DFT results

intermetallic NbAu2Ag (space group P4/mmm) was studied in PET-OMAD-S (machine-learned potential), where its volume equals 16.9 Å³ per atom.
VRh3 (space group P63/mmc) was studied in optB88-vdW, where its volume equals 13.8 Å³ per atom. As measured, VRh3 (Pm-3m) has a volume of 13.55 Å³/atom (diffraction).
intermetallic Mg2Zr2Li (space group I4/mmm) was studied in OFR2, where its volume equals 20.6 Å³ per atom.
hafnium tin platinum selenide (HfSnPtSe6) (space group P312) was studied in vdW-DF, where its volume equals 28.3 Å³ per atom.
Within GGA-PBEsol, A15 Nb3Bi is found to have a volume of 18.7 Å³ per atom.
intermetallic Au3Zn (space group P4/mmm) was studied in GGA-PBEsol, where its volume equals 16.1 Å³ per atom. In the lab, Au3Zn (Cmce) shows a volume of 16.26 Å³/atom (diffraction).
intermetallic CaPdAg (space group Imma) was studied in PET-OMat-S (machine-learned potential), where its volume equals 20.8 Å³ per atom.
Within MACE-MPA-0 (machine-learned potential), ZrNb2C2 (space group Immm) is found to have a volume of 14.2 Å³ per atom.
Within HSE, indium antimonide (space group I41/amd) (remark: doubtful: it relaxed to a cell whose proportions differ from the given one's by over 8%) is found to have a volume of 26.8 Å³ per atom. Experiment gives InSb (F-43m) a volume of 33.98 Å³/atom (diffraction).
Within r²SCAN, tetragonal perovskite strontium hafnate is found to have a volume of 13.7 Å³ per atom.
Within HSE, intermetallic W2Al (space group I4/mcm) is found to have a volume of 15.2 Å³ per atom.
Within GGA-PBEsol, calcium cadmium fluoride (CaCdF4) (space group P4/mmm) is found to have a volume of 13.2 Å³ per atom.
Within GGA-PBEsol, titanium gallium oxide (Ti6Ga2O) (space group P-3m1) is found to have a volume of 14.3 Å³ per atom.
Within r²SCAN, Cs2SrF4 (space group I4/mmm) (+1% biaxial strain in the (001) plane) is found to have a volume of 24.3 Å³ per atom.
sodium hafnate (space group C2/c) was studied in SevenNet-l3i5 (machine-learned potential), where its volume equals 15.2 Å³ per atom.
Within r²SCAN, magnesium yttrium silicide (MgY3Si2) (space group P4/mmm) is found to have a volume of 23.6 Å³ per atom.